{"formula": "SrBeSbH", "sg": "P3m1", "case": "under uniaxial strain of +3% in the [0001] direction", "xc": "r2SCAN", "remark": "without LO-TO splitting", "highest zone-center phonon frequency [cm-1]": 1469}
{"formula": "SrPd2Al", "sg": "Pmmn", "xc": "PET-OMat-S (machine-learned potential)", "remark": "without LO-TO splitting", "highest zone-center phonon frequency [cm-1]": 300}
{"formula": "Ca2La2Ir", "sg": "P4/mmm", "xc": "PBEsol", "remark": "without LO-TO splitting", "highest zone-center phonon frequency [cm-1]": 216}
{"formula": "V6Pd2CuAu", "sg": "Amm2", "case": "-3% uniaxial strain along [001], other dimensions held", "xc": "r2SCAN", "remark": "without LO-TO splitting", "highest zone-center phonon frequency [cm-1]": 331}
{"formula": "rhombohedral perovskite KNbO3", "xc": "PBEsol", "remark": "without LO-TO splitting", "highest zone-center phonon frequency [cm-1]": 568, "experimental value": "highest zone-centre phonon = 600 cm⁻¹ (A1(TO) frequency)"}
{"formula": "Ag4LiI5", "sg": "R-3m", "case": "with the lattice vectors of Na4LiI5", "xc": "r2SCAN", "remark": "without LO-TO splitting", "highest zone-center phonon frequency [cm-1]": 199}
{"formula": "AlN", "sg": "R3m", "xc": "r2SCAN", "remark": "without LO-TO splitting", "highest zone-center phonon frequency [cm-1]": 873, "experimental value": "AlN (F-43m): highest zone-centre phonon = 646 cm⁻¹ (film, infrared spectroscopic ellipsometry)"}
{"formula": "BaPb2O3", "sg": "Immm", "xc": "Hartree-Fock+SOC", "remark": "without LO-TO splitting", "highest zone-center phonon frequency [cm-1]": 334}
{"formula": "MgSe", "sg": "P42/mnm", "case": "at 3 GPa", "xc": "PBEsol", "remark": "without LO-TO splitting", "highest zone-center phonon frequency [cm-1]": 330}
{"formula": "Mg2ScPd3", "sg": "P4/mmm", "case": "+3% [110] uniaxial strain, lateral dimensions fixed", "xc": "r2SCAN", "remark": "without LO-TO splitting", "highest zone-center phonon frequency [cm-1]": 291}
{"formula": "La4SnSe3", "sg": "I4/mmm", "case": "under uniaxial strain of -0.8% in the [100] direction", "xc": "r2SCAN", "remark": "without LO-TO splitting", "highest zone-center phonon frequency [cm-1]": 178}
{"formula": "Sn5C3", "sg": "R3m", "xc": "r2SCAN", "remark": "without LO-TO splitting", "highest zone-center phonon frequency [cm-1]": 1008}
{"formula": "LaPt3Ga4", "sg": "P4/mmm", "xc": "PBEsol", "remark": "without LO-TO splitting", "highest zone-center phonon frequency [cm-1]": 204}
{"formula": "Sc2HfIr2", "sg": "P-3m1", "case": "under uniaxial strain of +2.25% in the [11-20] direction", "xc": "PET-MAD-S 1.6 (machine-learned potential)", "remark": "without LO-TO splitting", "highest zone-center phonon frequency [cm-1]": 250}
{"formula": "Mg2Zn2SSe3", "sg": "R3m", "xc": "r2SCAN", "remark": "without LO-TO splitting", "highest zone-center phonon frequency [cm-1]": 375}
{"formula": "Ba6TiO8", "sg": "Fm-3m", "xc": "PET-MAD-S 1.6+D3(BJ) (machine-learned potential)", "remark": "without LO-TO splitting", "highest zone-center phonon frequency [cm-1]": 530}
{"formula": "CsRbPb2Br6", "sg": "Pmn21", "xc": "r2SCAN", "remark": "without LO-TO splitting", "highest zone-center phonon frequency [cm-1]": 150}
{"formula": "V3Zn", "sg": "Cmmm", "xc": "PBEsol", "remark": "without LO-TO splitting", "highest zone-center phonon frequency [cm-1]": 276}
{"formula": "ordered ZnSn0.5Ge0.5Bi2", "sg": "I-4", "xc": "r2SCAN", "remark": "without LO-TO splitting", "highest zone-center phonon frequency [cm-1]": 184}
{"formula": "Rb2TeBr4", "sg": "I4/mmm", "case": "with the lattice vectors of Rb2SeBr4", "xc": "PBEsol", "remark": "without LO-TO splitting", "highest zone-center phonon frequency [cm-1]": 166}
{"formula": "Sc2CF2", "sg": "R-3m", "case": "(0001)-plane biaxial strain: +1.5%", "xc": "PET-MAD-S 1.6+D3(BJ) (machine-learned potential)", "remark": "without LO-TO splitting", "highest zone-center phonon frequency [cm-1]": 663}
{"formula": "SnPtGe", "sg": "F-43m", "xc": "AM05", "remark": "without LO-TO splitting", "highest zone-center phonon frequency [cm-1]": 164}
{"formula": "BaAgAl", "sg": "P4/nmm", "xc": "PET-OMat-S (machine-learned potential)", "remark": "without LO-TO splitting", "highest zone-center phonon frequency [cm-1]": 214}
{"formula": "CrCu3", "sg": "Pm-3m", "xc": "SevenNet-l3i5 (machine-learned potential)", "remark": "not the ground state; without LO-TO splitting", "highest zone-center phonon frequency [cm-1]": 220}